Al<sub>2</sub>NP in No. 156 | PBE | mean atomic volume 15.3 A^3/atom
BiCu<sub>2</sub>Cl in No. 160 | MACE-MPA-0 (machine-learned potential) | Hill shear modulus 11.48 GPa | VRH-averaged elastic modulus E 31.88 GPa | elastic tensor component C<sub>11</sub> 51.69 GPa | elastic tensor component C<sub>12</sub> 41.24 GPa | elastic tensor component C<sub>13</sub> 31.31 GPa | elastic tensor component C<sub>33</sub> 141.8 GPa
Sn<sub>2</sub>GeSi in No. 25, ε<sub>biax</sub> = +2% in the (001) plane, all other strains zero | LDA | nearest-neighbor distance averaged over all atoms 2.565 Å | min. Si–1NN distance 2.498 Å | first-shell Si bond distance (max.) 2.614 Å
FeB-type manganese monoboride, (001) plane strained biaxially by +1.5% | SevenNet-0 (machine-learned potential) | E(ε) − E(0) 3.225 meV atom⁻¹ | average in-plane stress (tensile positive) 4.057 GPa
Zn<sub>4</sub>CuMn<sub>3</sub> in No. 229 | SevenNet-0 (machine-learned potential) | bulk modulus B<sub>0</sub> 74 GPa
B1 calcium oxide, at a pressure of 3 GPa | PBE+D3 (remark: doubtful) | mean atomic volume 13.5 A^3/atom; vs observed: CaO (Fm-3m) at ambient pressure: volume = 13.95 Å³/atom (298 K, diffraction)
Bi<sub>2</sub>In<sub>2</sub>Ni<sub>3</sub> in No. 12, (010) plane strained biaxially by +2.4% | PBEsol | mean atomic volume 19.4 A^3/atom
WMo<sub>7</sub> in No. 229, -1% uniaxial strain parallel to [001] | EAM (force field) | mean atomic volume 15.6 A^3/atom
TiSc<sub>4</sub>N<sub>4</sub>P in No. 8 | LDA | DOS within ~0.2 eV of E<sub>F</sub> 0.205 states/eV per atom
C16 NiZr<sub>2</sub> in No. 140 | MS2 | calculated energy band gap 0.00 eV; vs observed: band gap = 0 eV (a metal, no gap)
Ni<sub>2</sub>SbTe<sub>2</sub> in No. 194 | PET-OMat-S (machine-learned potential) (remark: doubtful: it includes the strain energy of another functional's geometry) | ΔE<sub>f</sub> -0.27 eV atom⁻¹
ZnMgSe<sub>2</sub> in No. 156, +2.25% uniaxial strain parallel to [0001] | PBEsol+D3 | mean atomic volume 24.4 A^3/atom